Benchmark for NpAs (Fm-3m)

Volume. Calculations give 24.79 Å³/atom with GGA-PBE, 26.15 Å³/atom with r²SCAN, 24.6 Å³/atom with MACE-MPA-0 (machine-learned potential), 23.85 Å³/atom with SCAN+rVV10, 25.2 Å³/atom with optPBE-vdW, 22.73 Å³/atom with LDA, 25.78 Å³/atom with r²SCAN+rVV10, 23.23 Å³/atom with GGA-PBEsol, 24.77 Å³/atom with HSE, 24.77 Å³/atom with PET-OMat-S (machine-learned potential) and 24.53 Å³/atom with HISS. Measurements give 24.67 Å³/atom (diffraction).

Lattice constant a. Calculations give 5.719 Å with GGA-PBEsol. In the lab it is 5.835 Å (NaCl type) and 5.83 Å.